Within PET-OMat-S (machine-learned potential), GdPt3Ge (space group P4mm) is found to have a C44 of 50.04 GPa, a ν (Hill average) of 0.309, a longitudinal sound velocity v_l (polycrystalline) of 3.739 km/s, a transverse wave speed c_T in a polycrystalline solid of 1.964 km/s and an elastic Debye temperature θ_D of 245.0 K.
monoclinic C12H10S2 (space group P21/c) was studied in rVV10, where its formation energy from the elements equals 0.1 eV/atom.
Within DFT-r2SCAN, Pt2In3 (space group P-3m1) (-1% uniaxial strain along [11-20]) is found to have a lattice parameter a of 4.571 Å, a unit-cell edge length c of 5.604 Å, a volumetric mass density of 12.12 g/cm3, an average nearest-neighbor distance ⟨d_NN⟩ of 2.739 Å, a minimum first-shell coordination distance d_min of Pt of 2.728 Å and a longest Pt bond length in the first coordination shell of 3.235 Å. Measurements on unstrained Pt2In3 (D5_13, P-3m1) find a = 4.53, c = 5.51 Å.
Within DFT-r2SCAN, rhombohedral Ti2V2C3 (space group R-3m) is found to have a formation energy from the elements of -0.7 eV/atom.
Within DFT-HSE06, cubic Ti4CuTe8 (space group F-43m) is found to have a calculated energy gap of 0.0 eV.
monoclinic LaPdPtGe2 (space group C2) was studied in r²SCAN+SOC, where its electronic DOS in a window of about ±0.4 eV centered on the Fermi energy equals 0.492 states/eV per atom.
3R-molybdenum diselenide (space group R3m) (+1% axial strain in the [0001] direction) was studied in GFN1-xTB (tight binding) (remark: doubtful: it relaxed to a cell whose proportions differ from the given one's by over 8%), where its calculated energy gap equals 1.0 eV. Experiment gives MoSe2 (R3m) an optical gap of 1.54 eV (nanostructure, 1 layer, photoluminescence).
triclinic Sc2HfZr2Co2 (space group P1) was studied in DFT-r2SCAN, where its electronic DOS in a window of about ±0.4 eV centered on the Fermi energy equals 1.072 states/eV per atom.